How well do first-principles methods describe PbPdO2 (Imma)?

### Volume
| source | value | notes |
|---|---|---|
| rev-vdW-DF2 | 15.3 Å³/atom | calculated |
| MACE-MPA-0 (machine-learned potential) | 16.14 Å³/atom | calculated |
| GGA-PBEsol | 14.92 Å³/atom | calculated |
| HSE | 15.22 Å³/atom | calculated |
| SevenNet-l3i5 (machine-learned potential) | 15.96 Å³/atom | calculated |
| r2SCAN+rVV10 | 14.93 Å³/atom | calculated |
| HSE06+D3 | 14.59 Å³/atom | calculated |
| DFT-LDA | 14.5 Å³/atom | calculated |
| PET-OMat-S (machine-learned potential) | 15.77 Å³/atom | calculated |
| r²SCAN | 15.22 Å³/atom | calculated |
| GGA-PBE | 15.76 Å³/atom | calculated |
| lab | 15.05 Å³/atom | diffraction |